First-principles data

With DFT-LDA, we obtain for Co$_{3}$YB$_{2}$ (space group P6/mmm) (at 20 GPa) a DOS near E$_{F}$ (about ±0.2 eV) of 0.472 states/eV per atom.
In the lab, unstrained ZnS (2H, P63mc) shows a band gap of 3.91 eV (2 K, gap at Gamma). Calculations on wurtzite zinc(II) sulfide (space group P6$_{3}$mc) (+2.25% [1-100] uniaxial strain, lateral dimensions fixed) with HSE06 hybrid DFT yield a calculated electronic band gap of 3.2 eV.
With r2SCAN meta-GGA, we obtain for Pt$_{3}$NiRu$_{4}$P$_{4}$ (space group P-43m) a formation energy per atom of -0.5 eV per atom.
Calculations on Ga$_{4}$V$_{2}$Hf (space group I4/mmm) with WC yield a DOS near E$_{F}$ (about ±0.2 eV) of 0.372 states/eV per atom.
Calculations on MoPtAl2 (space group P4/mmm) with DFT (PBEsol) yield an elastic stiffness coefficient c$_{13}$ of 181.3 GPa, an elastic stiffness coefficient c$_{33}$ of 202.8 GPa, an elastic stiffness coefficient c$_{44}$ of 114.6 GPa, a ħω_p (directional average) of 4.688 eV, a Drude plasma frequency for light polarized in the basal plane of 5.056 eV and an intraband plasma frequency ω$_{p}$ (E ∥ c) of 3.849 eV.
With r2SCAN meta-GGA, we obtain for Hf4CB3 (space group Pm-3m) a calculated electronic band gap of 0.0 eV.
Calculations on InZnZr$_{2}$ (space group Pmmm) with DFT (PBEsol) yield a wavenumber of the lowest-lying optical phonon at the Brillouin zone centre (negative if imaginary) of 116.0 cm⁻¹, a dimensionless electron–phonon coupling λ$_{el}$-ph of 0.368 and an electron mean free path λ (300 K) of 6.018 nm.
With PET-OMat-S (machine-learned potential), we obtain for K2Na2Cd4BiAs3 (space group I4mm) a mean atomic volume of 29 A^3/atom.
Calculations on AlFeMnMo (space group P4mm) (ε$_{biax}$ = +1.2% in the (100) plane) with DFT-LDA yield a mean atomic volume of 12 A^3/atom.
Calculations on Cs2K2Cd4AsP3 (space group Cm) with r2SCAN+SOC yield a calculated electronic band gap of 0.5 eV.
With DFT (PBEsol), we obtain for NiRhSi$_{4}$ (space group R-3m) a B$_{0}$ of 169 GPa.
As measured, unstrained InSbSe3 (α, orthorhombic) has a band gap of 1.1 eV. With DFT-LDA, we obtain for InSbSe$_{3}$ (space group Cmc2$_{1}$) (+3% [100] uniaxial strain, lateral dimensions fixed) (remark: doubtful: the gap is so narrow that the bands may be crossed or inverted) a calculated electronic band gap of 0.0 eV.
Calculations on Ga$_{3}$In$_{2}$P$_{3}$Te$_{2}$Se (space group Pmm2) with DFT-LDA yield a mean atomic volume of 25 A^3/atom.
In experiments on AlAs (F-43m), the volume is 22.67 Å³/atom (diffraction). With vdW-DF3-opt1, we obtain for zinc-blende AlAs (space group F-43m) a mean atomic volume of 23 A^3/atom.
Calculations on HgK$_{2}$Te (space group Fm-3m) with DSH yield a calculated E$_{g}$ (direct) of 2.651 eV.
Calculations on Al$_{3}$Ru$_{2}$Ti (space group Pm) with r2SCAN+SOC yield a mean atomic volume of 15 A^3/atom.
With optB88-vdW, we obtain for Nb$_{2}$Ta$_{3}$VC$_{6}$ (space group P3m1) a DOS near E$_{F}$ (about ±0.4 eV) of 0.382 states/eV per atom.
Calculations on Ru$_{3}$WGe$_{4}$ (space group R3) with r2SCAN meta-GGA yield a mean atomic volume of 15 A^3/atom.
With r2SCAN meta-GGA, we obtain for AlGa$_{2}$N$_{3}$ (space group P3m1) an a-axis length of 3.154 angstrom, a lattice constant c of 7.727 angstrom, a crystallographic density D$_{x}$ of 5.202 g cm⁻³, a mean nearest-neighbour distance of 1.917 angstrom, a shortest Ga–neighbor distance in the first coordination shell of 1.939 angstrom and a maximum first-shell bond length around gallium of 1.964 angstrom.
Calculations on Sr$_{2}$BaSiO$_{5}$ (space group Fmmm) with DFT (PBEsol) (remark: doubtful: two programs disagree under PBEsol) yield an electron effective mass m* of 1.18 m_0.
With MACE-MPA-0 (machine-learned potential), we obtain for SnLaSbS$_{6}$ (space group P312) a modulus of rigidity (Hill average) of 13.41 GPa, a Young's modulus (Voigt–Reuss–Hill average) of 37.18 GPa, an elastic stiffness coefficient c$_{11}$ of 80.24 GPa, an elastic stiffness coefficient c$_{12}$ of 50.89 GPa, an elastic stiffness coefficient c$_{13}$ of 38.61 GPa and an elastic stiffness coefficient c$_{33}$ of 75.07 GPa.
In the lab, Al2O3 (phase not stated) shows a band gap of 8.8 eV. With HSE06 hybrid DFT, we obtain for Al$_{2}$O$_{3}$ (aluminium oxide) (space group R3m) a calculated electronic band gap of 6.0 eV.
With r2SCAN+rVV10, we obtain for Nb$_{2}$V$_{2}$CN$_{3}$ (space group Amm2) a DOS near E$_{F}$ (about ±0.2 eV) of 0.513 states/eV per atom.
With r2SCAN meta-GGA, we obtain for AlMn$_{3}$V$_{2}$ (space group Cmmm) (ε_[100] = -0.8%, uniaxial) (remark: doubtful) a net magnetization of 0.7 μB per atom.
With r2SCAN+SOC, we obtain for YSc3Al2N6 (space group P2/m) a calculated E$_{g}$ (direct) of 0.741 eV.
Calculations on AlPt$_{2}$Y (space group P6$_{3}$/mmc) with r2SCAN meta-GGA yield a crystallographic density D$_{x}$ of 11.28 g cm⁻³, a mean nearest-neighbour distance of 2.686 angstrom, an a-axis length of 4.312 angstrom, a lattice constant c of 9.254 angstrom and a mean distance d$_{avg}$ of the 11 nearest atoms from the Pt site of 2.867 angstrom.
When unstrained GeBi4Te7 (GeSb4Te7 type, trigonal, P-3m1) is measured, c = 23.925 Å. When unstrained GeBi4Te7 (hexagonal, P-3m1) is measured, the density is 7.61 g/cm³. With r2SCAN+rVV10, we obtain for GeBi4Te7 (space group P-3m1) (-1.6% uniaxial strain along [11-20]) a lattice constant c of 24.57 angstrom, a crystallographic density D$_{x}$ of 7.492 g cm⁻³, a mean nearest-neighbour distance of 3.048 angstrom, a shortest Te–neighbor distance in the first coordination shell of 2.991 angstrom, a maximum first-shell bond length around tellurium of 3.261 angstrom and a mean ε$_{trans}$ of 0.514 %.
With PET-MAD-S 1.6 (machine-learned potential), we obtain for InGaY2N4 (space group R3m) a mean atomic volume of 16 A^3/atom.
With PBEsol+D3(BJ), we obtain for NaClF$_{6}$ (space group R-3) a mean atomic volume of 12 A^3/atom.
With WC, we obtain for Al$_{5}$CuTa$_{2}$ (space group P4/mmm) a DOS near E$_{F}$ (about ±0.2 eV) of 0.523 states/eV per atom.
With DFT (PBEsol), we obtain for WSiC$_{2}$ (space group R3m) a wavenumber of the lowest-lying optical phonon at the Brillouin zone centre (negative if imaginary) of 133.3 cm⁻¹.
Calculations on Ru$_{3}$ScB$_{2}$ (space group P6/mmm) with HSE06 hybrid DFT (remark: without LO-TO splitting) yield a highest phonon wavenumber at q = 0 (without LO–TO splitting) of 661 cm⁻¹.